First-principles data

[HSE06] Y3GaO6 in Cmc21, +2% biaxial strain in the (001) plane, other dimensions held: calculated energy gap = 5.2 eV; vs experiment: unstrained Y3GaO6 (Cmc21): band gap = 5.49 eV (powder, UV-visible absorption)
[LDA] Y2AlCo3 in R-3m: ΔE_f = -0.4 eV atom⁻¹
[HSE06] CsRbNa2SeS in Pmm2: energy difference ΔE with respect to the Imm2 ordered configuration = 1.992 meV atom⁻¹
[BEEF-vdW] CoNiZnO4 in Imma, pressure: 5 GPa: net magnetic moment μ = 0.1 Bohr magnetons per atom
[PBEsol] Sr3Mg2P4 in C2/m, (100) biaxial strain, ε = +2%: strain energy = 6.382 meV atom⁻¹, mean in-plane normal stress in the tension-positive convention = 2.147 GPa
[PBEsol] SrTiO3 in P4mm, same cell size and shape as BaTiO3 (remark: doubtful): hole eff. mass (directional harmonic avg.) = 1.261 mₑ
[PBEsol] Rh4CoAl5 in P4/mmm: cell volume per atom = 13 A^3/atom
[r²SCAN] ZrTiN2 in Cm: ΔE_f = -1.9 eV atom⁻¹
[PBEsol] rhombohedral Hg: calculated energy gap = 0.0 eV; vs experiment: band gap = 0 eV (solid, a metal, no gap)
[SOGGA11] ZnHg2S2Se in Cmc21: hole eff. mass (directional harmonic avg.) = 0.357 mₑ
[PBEsol] BaLa2SnO6 in R-3: CBM effective mass = 0.46 mₑ
[PBEsol] TaNbPt in P4/nmm: N(E) within ~0.2 eV of E_F = 0.768 states/eV per atom, G_H = 75.25 GPa, Hill Young's modulus E_H = 203.3 GPa, c11 = 302.7 GPa, c12 = 197.1 GPa, c13 = 174.1 GPa
[HSE06] EuZnSbF in P4/nmm, shear strain of +1.5% between the [001] and [100] directions: largest on-site spin moment = 6.718 μ_B
[LDA] Sr2IrCoSi2 in P-4m2: N(E) within ~0.2 eV of E_F = 0.525 states/eV per atom
[r²SCAN+D4] C16H4Br4N4 in P-1, (100) biaxial strain, ε = +2.4% (remark: doubtful): hole eff. mass (directional harmonic avg.) = 1.514 mₑ
[TASK] CO2 in Fm-3m: N(E) within ~0.2 eV of E_F = 0.592 states/eV per atom, avg. Fermi velocity v_F = 4.162 10⁵ m/s
[PET-OMat-S (machine-learned potential)] In7N2P2Sb3 in R3m: compression modulus = 47 GPa
[PBEsol] PbZn3S2Se2 in Cmm2: compression modulus = 48 GPa
[r²SCAN] BaPbCl4 in P4/mmm: cell volume per atom = 31 A^3/atom
[r²SCAN] MgCd5Te6 in C222: CBM effective mass = 0.11 mₑ
[PBEsol] Ga2Al4N3As3 in P3m1, uniaxial strain ∥ [1-100]: -0.8%: N(E) within ~0.4 eV of E_F = 0.113 states/eV per atom, strain energy = 0.333 meV atom⁻¹, uniaxial stress (tension positive) = -0.863 GPa
[r²SCAN] GaB4As3P2 in R3m: density ρ = 4.607 g cm⁻³, mean nearest-neighbor separation = 2.050 Å, unit-cell parameter a = 3.416 Å, unit-cell parameter c = 42.77 Å
[PBEsol] Mg2Hg5S5Se2 in Cm: cell volume per atom = 26 A^3/atom
[HSE12] TiNi4Al5 in P4/mmm, (001) biaxial strain, ε = -2%: N(E) within ~0.2 eV of E_F = 0.253 states/eV per atom
[LDA] LuCo in Pm-3m: largest on-site spin moment = 0.375 μ_B
[r²SCAN+D3(BJ)] C6H10Cl4N4Sn in P-1: hole eff. mass (directional harmonic avg.) = 1.496 mₑ
[PBEsol] Rh3Cu5 in I-4m2: ΔE_f = 0.1 eV atom⁻¹
[HSE06+D3(BJ)] SO3 in P21/c, +1% uniaxial strain along [001]: calculated energy gap = 7.5 eV
[PBEsol] NdIrAs in I41md: net magnetic moment μ = 1.1 Bohr magnetons per atom
[PET-MAD-S 1.6+D3(BJ) (machine-learned potential)] BaAs2H8 in C2/m (remark: doubtful: it relaxed to a cell whose proportions differ from the given one's by over 8%): cell volume per atom = 16 A^3/atom
[r²SCAN] CdPb3SSe3 in Imm2, Imm2 order with 50% unlike pairs: ΔE_f = -0.6 eV atom⁻¹
[PBEsol] MnNi5Fe2 in I4/mmm: net magnetic moment μ = 1.4 Bohr magnetons per atom